DFT results

Q: What does PBEsol give for cubic aluminum nitride in F-43m, no. 216?
A: The bulk modulus is 200 GPa.
Experiment gives AlN (wurtzite, P63mc) a bulk modulus of 210 GPa (300 K, adiabatic, derived from single-crystal stiffnesses).

Task: estimate the SCAN result for orthorhombic SiGe9 in Imm2, no. 44.
Answer: hole mass (harmonic mean over directions) 0.056 m_e

Q: What does PBEsol give for AlBNAs in R3m (on the lattice of AlBNP)?
A: The lowest optical phonon at the zone centre (negative if imaginary) is 142.0 cm⁻¹.

Task: estimate the Tersoff (force field) result for trigonal Ge3Si in P-3m1, no. 164 (+0.8% uniaxial strain along [0001]).
Answer: lowest optical phonon at the zone centre (negative if imaginary) 78.84 cm⁻¹

Task: estimate the r²SCAN result for tetragonal NaBaHfBiO6 in P4_2/mmc, no. 131.
Answer: volume 14.2 Å³ per atom

Task: estimate the B3PW91 result for trigonal CdHgSe2 in P3m1, no. 156.
Answer: computed band gap 0.00 eV

Task: estimate the HSE06 result for rhombohedral Na2Sr6BiSbO12 in R-3, no. 148.
Answer: computed smallest direct gap 3.653 eV

Q: What does PET-OMat-S (machine-learned potential) give for trigonal Co6Cu in P-3m1, no. 164?
A: The volume is 11.0 Å³ per atom.

Q: What does rev-vdW-DF2 give for orthorhombic Sn2TeSe in Pmc2_1, no. 26 (on the lattice of Ge2TeSe)?
A: The mean distance to the nearest neighbour is 2.818 Å and the mean distance from the Sn site to its 3 nearest neighbours is 2.873 Å.

Task: estimate the SevenNet-0 (machine-learned potential) result for tetragonal PbTiO2Te in P4/mmm, no. 123 (remark: without LO-TO splitting).
Answer: highest zone-center phonon frequency 314 cm⁻¹

Task: estimate the PBE result for ScCu2InO4 in P-3m1 (-3% biaxial strain in the (0001) plane).
Answer: lattice constant a 3.203 Å, lattice constant c 11.78 Å, density 5.565 g/cm³, mean distance to the nearest neighbour 1.924 Å, shortest distance from Cu to its first shell of neighbours 1.844 Å and longest distance from Cu to its first shell of neighbours 1.861 Å

Task: estimate the PBE+U result for Sr3Mn2O6 in R-3c.
Answer: lattice constant a 9.707 Å and lattice constant c 11.13 Å

Q: What does GFN1-xTB (tight binding) give for 2H-SiGe (-2.25% uniaxial strain along [1-100]) (remark: without LO-TO splitting)?
A: The highest zone-center phonon frequency is 345 cm⁻¹.
In experiments on Si0.5Ge0.5 (diamond-type random alloy, Fd-3m), the highest zone-centre phonon is 490 cm⁻¹ (film, 300 K, Raman scattering).

Task: estimate the LDA result for thortveitite-type indium disilicate (+1.5% biaxial strain in the (100) plane).
Answer: mean electron effective mass 0.36 electron masses

Q: What does LDA give for an atomically thin sheet of lead selenide (-1% biaxial strain in its plane)?
A: The ionization potential is 4.46 eV.

Q: What does PW91 give for CaF2-type cobalt disilicide (+2% biaxial strain in the (001) plane, other dimensions held)?
A: The density of states within about 0.2 eV of the Fermi level is 0.378 states/eV per atom, the mean Fermi velocity is 6.974 10⁵ m/s, the energy relative to the unstrained cell is 11.75 meV/atom and the mean in-plane stress, positive in tension is 6.751 GPa.